formula  symmetry  system  measured  functional  computed band gap [eV]
WMoS2Se2  Pm  -  WMoS2Se2 (alloy, P63/mmc): optical gap 1.74 eV (nanostructure, UV-Vis absorbance)  revPBE  0.8
ordered NbAs$_{0.5}$P$_{0.5}$  No. 44  -0.75% biaxial strain in the (001) plane  -  DFT (PBEsol)  0.0
CuNiAuZn  F-43m  -  -  r2SCAN meta-GGA  0.0
rocksalt NaBr  -  -2.4% biaxial strain in the (001) plane  unstrained NaBr (Fm-3m): band gap 7.7 eV (single crystal)  HSE06@PBE  5.4